Q: What does DFT-r2SCAN give for cubic YGaBr6 (Fm-3m)?
A: The volume is 37.4 Å³ per atom.

Task: estimate the MS-B86bl result for TaRu7 (Fm-3m).
Answer: volume 14.0 Å³ per atom

Task: estimate the vdW-DF-C09 result for rhombohedral ordered In0.5Ga0.5P0.75As0.25 (R3m).
Answer: volume 24.1 Å³ per atom

Task: estimate the DFT-r2SCAN result for trigonal InGa5AsSb5 (P3m1).
Answer: volume 28.8 Å³ per atom

Q: What does HSE12s give for tetragonal PdIn2 (I4/mcm)?
A: The volume is 20.6 Å³ per atom.

Task: estimate the r2SCAN+D3(BJ) result for orthorhombic GeH3Cl (chlorogermane) (Cmc2_1) ((001) biaxial strain, ε = +1%).
Answer: volume 16.1 Å³ per atom

Task: estimate the optPBE-vdW result for hexagonal Nb4GaC2P (P-6m2) (at a pressure of 4.5 GPa).
Answer: volume 14.0 Å³ per atom

Task: estimate the PET-OMat-S (machine-learned potential) result for tetragonal CrCu3 (I4/mmm).
Answer: volume 12.6 Å³ per atom

Task: estimate the DFT-PBEsol result for hexagonal CsAcSe2 (P6_3/mmc).
Answer: volume 37.3 Å³ per atom

Q: What does r2SCAN+rVV10 give for monoclinic ordered ZrSe0.75Te1.25 (Cm)?
A: The volume is 29.7 Å³ per atom.

Task: estimate the DFT-PBEsol result for trigonal Cd3Zn3S2Se4 (P3m1).
Answer: volume 24.1 Å³ per atom

Q: What does DFT (LDA) give for tetragonal K2CdGeSe4 (I-4)?
A: The volume is 28.2 Å³ per atom.

Task: estimate the DFT (LDA) result for tetragonal MgIn2 (I4/mmm) (under uniaxial strain of +1.5% in the [110] direction).
Answer: volume 22.4 Å³ per atom

Q: What does OFR2 give for tetragonal ordered Ge0.9Sn0.1 (I-4)?
A: The volume is 23.5 Å³ per atom.

Task: estimate the DFT-r2SCAN result for hexagonal ScV2 (P6/mmm) ((0001) biaxial strain, ε = +2%).
Answer: volume 16.8 Å³ per atom

Q: What does CHGNet 0.3.0 (machine-learned potential) give for tetragonal UIr2Ge2 (I4/mmm) (remark: not the ground state)?
A: The volume is 17.7 Å³ per atom.

Task: estimate the r2SCAN+D3(BJ) result for triclinic ordered SiS1.5Se0.5 (P-1) (P-1 atomic arrangement with 50% mixed pairs).
Answer: volume 25.3 Å³ per atom

Task: estimate the DFT-HSE06 result for hexagonal HfCuSn (P6_3/mmc).
Answer: volume 18.3 Å³ per atom

Task: estimate the Stillinger-Weber (force field) result for Hg7Se6Te (R3m) (at 0.5 GPa).
Answer: volume 28.6 Å³ per atom

Task: estimate the r2SCAN+D3(BJ) result for rhombohedral NiTe2 (nickel ditelluride) (R-3m).
Answer: volume 25.0 Å³ per atom
In the lab, NiTe2 (P-3m1) shows a volume of 22.94 Å³/atom (diffraction).

Q: What does DFT-r2SCAN give for tetragonal Ti3Pd5 (P4/mmm) (at a pressure of 10 GPa)?
A: The volume is 14.6 Å³ per atom.

Q: What does rVV10 give for hexagonal CHBr3 (P6_3) (at a pressure of 3 GPa)?
A: The volume is 20.0 Å³ per atom.

Task: estimate the MACE-MPA-0 (machine-learned potential) result for Co9AuSn2 (P-3m1).
Answer: volume 13.0 Å³ per atom

Task: estimate the DFT-PBEsol result for Sc3RuCoGa4 (P-6).
Answer: volume 16.0 Å³ per atom